DFT results

TaNbN2 in P-6m2, (11-20) surface, 4.5 Å film
functional: PET-OMAD-S (machine-learned potential)
E_surf: 2.50 J/m²

rutile HfO2
functional: SevenNet-l3i5 (machine-learned potential)
atomic volume: 12.7 Å^3/atom
experimental value: HfO2 (P21/c): volume 11.53 Å³/atom (diffraction)

HgZn3S2Se2 in Amm2
functional: PET-OMat-S (machine-learned potential)
Voigt–Reuss–Hill shear modulus: 24.69 GPa
isotropic Young's modulus in the Voigt–Reuss–Hill (VRH) scheme: 64.65 GPa

C4 Ge3 Si1 in Pm-3m, No. 221
functional: GFN1-xTB (tight binding)
N(E) within ~0.4 eV of EF: 0.303 states/eV per atom
Voigt–Reuss–Hill shear modulus: 131.0 GPa
isotropic Young's modulus in the Voigt–Reuss–Hill (VRH) scheme: 317.6 GPa

Al1 N2 Sc1 in P4/mmm, No. 123
functional: PBE
K0: 212 GPa

Ge1 Si1 in P1, No. 1, point defect In(Si) (site 5 of 5), substituted fraction x = 1/15
functional: MS2
calculated widest gap in the density of states around EF: 0.636 eV
calculated gap between the highest occupied and lowest unoccupied levels: 0.000 eV
experimental value: Si0.5Ge0.5 (alloy, amorphous): optical gap 1.45 eV (film, hydrogenated a-Si,Ge:H, about 50 at.% Ge, glow discharge, Tauc plot)

V2AlC MAX phase, neutral point defect v(Al), 32-site supercell, all Δμ = 0 relative to the elemental phases
functional: PBEsol
E_f: 3.14 eV

C1 Mg2 O1 Sr1(11-20) surface in P3m1, No. 156, 7.5 Å thin film
functional: LDA
remark: doubtful: it includes the strain energy of another functional's geometry
E_surf: 0.93 J/m²

fluorite-type PtIn2, point defect Mg(In), doped with 25% magnesium
functional: PBEsol
N(E) within ~0.4 eV of EF: 0.395 states/eV per atom

Mo2NiB2 in Immm
functional: LDA
N(E) within ~0.2 eV of EF: 0.365 states/eV per atom

C54 TiSi2(010) surface, 6.1 Å thin film
functional: PBEsol
E_surf: 2.15 J/m²

wurtzite GaP(10-10) surface, 13.4 Å thin film
functional: PBE
average nearest-neighbor distance: 2.349 Å
height difference between the highest and lowest nuclei in the film: 11.64 Å
minimum distance between any two atoms: 2.271 Å

Al1 As7 In6 in I-4m2, No. 119, neutral point defect V(As) (site 2 of 4), simulation box of 28 atoms
functional: PBEsol
average outward breathing displacement of the defect's nearest neighbours: -0.180 Å
maximum host-atom displacement: 0.993 Å

Al3 As6 B1 Ga2 in P31m, No. 157
functional: SevenNet-0 (machine-learned potential)
atomic volume: 21.8 Å^3/atom

Al4 As6 Ga1 In1 in P2, No. 3, neutral point defect Ga(i), 24-site supercell, all Δμ = 0 relative to the elemental phases
functional: r2SCAN
remark: doubtful
E_f: 3.30 eV

Nb1 Se2 in P6_3/mmc, No. 194, 2D form, 4-layer stack
functional: PBE+D3(BJ)
workfunction: 5.60 eV
experimental value: Nb1 Se2 (P63/mmc): work function 5.9 eV